Computed values

According to PBE+D3(BJ), YVSe4 (space group P-6m2) (at the lattice parameters of BiVSe4) has a near-EF spin polarization of 4.94 % and a highest spin magnetic moment among all atomic sites of 0.997 Bohr magnetons.
At the GGA-PBE level, BaNiAs (space group P213) shows a highest spin magnetic moment among all atomic sites of 0.000 Bohr magnetons.
According to PBE+D4, Ca2CuO2Cl2 (space group I4/mmm) has a near-Fermi-level density of states (DOS, window half-width ≈ 0.2 eV) of 0.122 states/eV per atom.
According to HSE06, orthorhombic LuCrO3 (remark: not the ground state) has a highest spin magnetic moment among all atomic sites of 2.422 Bohr magnetons. In the lab, it shows an ordered moment of 2.5 μB (orthorhombic perovskite, for Cr, neutron diffraction).
At the LDA level, ordered Hg0.25Zn0.75Te (space group Amm2) shows a computed direct gap Eg,dir of 0.661 eV.
At the GGA-PBE level, TiZr2N3 (space group P-3m1) (on the lattice of HfZr2N3) shows an average nearest-neighbor distance ⟨dNN⟩ of 2.275 Å and a ⟨d⟩ from the Ti site to its 6 NNs of 2.233 Å.
According to r²SCAN, a sheet of HfSeTe (+0.75% biaxial strain in its plane) has a VBM depth below vacuum of 5.09 eV.
According to GGA-PBEsol, CuAl2-type AgIn2 ((001) in-plane biaxial strain of +1.6%) (remark: doubtful: the k-mesh, or the interpolation on it, may be too coarse) has a near-Fermi-level density of states (DOS, window half-width ≈ 0.2 eV) of 0.420 states/eV per atom.
At the LDA level, B1 ZrN ((001) in-plane biaxial strain of +0.8%) shows a computed band gap of 0.00 eV. Experiment gives unstrained ZrN (Fm-3m) a band gap of 0 eV (a metal, no gap).
At the revPBE level, ordered Ta0.5Nb0.5N (space group Cm) shows a near-Fermi-level density of states (DOS, window half-width ≈ 0.4 eV) of 0.127 states/eV per atom.
According to r²SCAN, NaV4O10 (space group C2/m) has a magnetic moment per atom of 0.07 μB/atom.
At the PET-MAD-S 1.6 (machine-learned potential) level, beta-tin Ge (space group I41/amd) shows a volume of 18.7 A^3/atom. In the lab, Ge (Fd-3m) shows a volume of 22.64 Å³/atom (298 K, diffraction).
According to GGA-PBEsol, LiRhPtBi (space group F-43m) (at a pressure of 9 GPa) has a mean magnitude of the group velocity on the Fermi surface of 3.100 10⁵ m/s.
At the r²SCAN level, rocksalt BaSe shows a G_Hill of 23.16 GPa, a polycrystalline Young's modulus (Hill) of 57.85 GPa, a single-crystal elastic constant C11 of 88.47 GPa, a single-crystal elastic constant C12 of 13.32 GPa and a single-crystal elastic constant C44 of 16.58 GPa.
According to non-SCC DFTB+LJ (tight binding), a freestanding sheet of MoS2 (+3% uniaxial strain along the shortest lattice vector) (remark: without LO-TO splitting) has a highest optical phonon frequency at Γ of 717 1/cm.
According to rev-vdW-DF2, PtSeTe (space group P3m1) has a volume of 22.6 A^3/atom.
According to revPBE, GaBSb2 (space group P3m1) has a wavenumber of the lowest-lying optical phonon at the Brillouin zone centre (negative if imaginary) of 52.17 1/cm.
At the HSE06@PBE level, BaSrHfSnO6 (space group F-43m) (uniaxial strain ∥ [110]: +1.5%, transverse dimensions constant) shows a computed band gap of 5.72 eV.
According to r2SCAN+rVV10, CoNiCuAl3 (space group Cmcm) (at a pressure of 6 GPa) has a computed band gap of 0.00 eV.
At the optB88-vdW level, ordered GaSe0.75S0.25 (space group P3m1) (sheared by +3.6% between the [11-20] and [0001] axes) shows a computed direct gap Eg,dir of 0.799 eV.
According to GGA-PBE, ordered CdS0.5Se0.5 (space group Cm) (Cm atomic arrangement with 56% mixed pairs) has a mass density of 4.995 g cm⁻³, an average nearest-neighbor distance ⟨dNN⟩ of 2.598 Å, a unit-cell edge length a of 15.86 Å, a unit-cell edge length b of 4.292 Å, a length of lattice vector c of 10.20 Å and an interaxial angle β in the conventional cell of 105.3 deg.
According to GGA-PBEsol, LiNbS3 (space group C2/m) (at a pressure of 16 GPa) has a volume of 14.8 A^3/atom.
At the r²SCAN level, BaSrTi2O6 (space group I4mm) ((001) in-plane biaxial strain of +2.4%) shows an energy difference ΔE with respect to the unstrained lattice of 13.72 meV atom⁻¹ and an average in-plane stress (σxx + σyy)/2 (tensile > 0) of 7.380 GPa.
According to GGA-PBE, rutile SnO2 (space group P4_2/mnm) (remark: without LO-TO splitting) has a highest optical phonon frequency at Γ of 707 1/cm. In experiments on SnO2 (P42/mnm), the highest zone-centre phonon is 782 cm⁻¹ (rutile, single crystal, B2g).
According to GGA-PBEsol, ordered Sn0.75Ge0.25O2 (space group Pmmm) (-1.5% biaxial strain parallel to (001), zero out-of-plane strain) has an electron effective mass m* of 0.20 m_0.
At the PBE+U level, Li3V2SbO6 (space group C2/m) shows an E_form of -2.20 eV atom⁻¹.
At the PET-OMat-S (machine-learned potential) level, ordered Ge0.8Si0.2 (space group Imma) (+3% biaxial strain parallel to (001), zero out-of-plane strain) shows an energy difference ΔE with respect to the unstrained lattice of 17.53 meV atom⁻¹ and an average in-plane stress (σxx + σyy)/2 (tensile > 0) of 3.787 GPa.
According to GGA-PBEsol, CuFe2S4 (space group Fd-3m) (at a pressure of 1.5 GPa) (remark: doubtful: two programs disagree under PBEsol) has a magnetic moment per atom of 0.31 μB/atom.
At the SevenNet-l3i5 (machine-learned potential) level, CoCu5Sn6 (space group R-3) shows a single-crystal elastic constant C44 of 35.19 GPa, a ν_VRH of 0.391, a polycrystalline longitudinal sound velocity of 3.608 km s⁻¹, a shear sound speed (polycrystalline) of 1.525 km s⁻¹ and a ΘD (elastic) of 193.0 K.
According to r2SCAN+rVV10, PbCdI4 (space group R-3m) has a volume of 38.9 A^3/atom.
At the non-SCC DFTB (tight binding) level, w-BN (space group P63mc) (+0.5% uniaxial strain along [0001]) shows an energy difference ΔE with respect to the unstrained lattice of 0.335 meV atom⁻¹ and a σ (uniaxial, tension positive) of 3.360 GPa.
At the PET-OMat-S (machine-learned potential) level, ScTaPd2Si2 (space group R3m) shows a single-crystal elastic constant C44 of 42.23 GPa.